Compound, Space group, System, Functional, Minimum direct gap from r²SCAN-based G₀W₀ [eV], Minimum direct gap minus fundamental gap from G0W0 on top of r2SCAN [eV], observed
BaTiS3, Cc, start: r²SCAN, G₀W₀@r²SCAN, 1.49, 0.00, "BaTiS3 (quasi-1D hexagonal, P63cm): band gap = 0.35 eV (polarised infrared transmission)"